YF3 in Cmcm, No. 63
functional: r²SCAN
V/N: 11.9 Å³/atom
expt.: YF3 (Pnma): volume 11.95 Å³/atom (diffraction)

LiCoMoCl6 in Pnn2, No. 34
functional: r²SCAN+rVV10
V/N: 21.3 Å³/atom

NaAuBr4 in P-1, No. 2
functional: r²SCAN+rVV10
V/N: 29.9 Å³/atom

CsCaLaTe3 in Cmcm, No. 63
functional: PBE
V/N: 45.3 Å³/atom

Y2Cr3O12 in P-4, No. 81, spin-unpolarized
functional: r²SCAN+U
V/N: 19.8 Å³/atom

SmOBr in P4/nmm, No. 129
functional: optB86b-vdW
V/N: 20.4 Å³/atom
expt.: volume 20.50 Å³/atom (diffraction)

Na2ZnSiO4 in I-42m, No. 121
functional: r²SCAN
V/N: 12.2 Å³/atom
expt.: Na2ZnSiO4 (Pc): volume 12.51 Å³/atom (diffraction)

Ti4FeGe3 in I4/mcm
functional: PBEsol
V/N: 14.6 Å³/atom

ZnCoW2O8 in P2, No. 3
functional: r²SCAN+U
V/N: 11.0 Å³/atom

Na2MgMnSe4 in P21/m
functional: r²SCAN
V/N: 21.9 Å³/atom

K2NaGaF6 in Fm-3m, No. 225
functional: PBE
V/N: 14.9 Å³/atom

NiSiF6 in R-3
functional: r²SCAN+U
V/N: 10.8 Å³/atom

Mn2Cr4Se7S in R3m, No. 160
functional: r²SCAN
V/N: 21.2 Å³/atom

Pt5Ga2 in P4/mmm, No. 123
functional: PBE
V/N: 16.2 Å³/atom

Na2TeO3 in Cmc2_1, No. 36
functional: r²SCAN
V/N: 16.8 Å³/atom
expt.: Na2TeO3 (P21/c): volume 14.67 Å³/atom (diffraction)

Ni3Bi2Se2 in R-3m, No. 166
functional: r²SCAN
V/N: 19.0 Å³/atom
expt.: Ni3Bi2Se2 (C2/m): volume 19.37 Å³/atom (diffraction)